Ti5W3C2N2 in C2, #5 by DFT (PBEsol) => cell volume per atom 12.4 Å³ per atom
tetragonal calcium titanium oxide perovskite, uniaxial strain ε = -1.5% along [001] by rigid-ion Morse (force field) => cell volume per atom 11.2 Å³ per atom; vs experiment: unstrained CaTiO3 (I4/mcm): volume 11.76 Å³/atom (298 K, diffraction)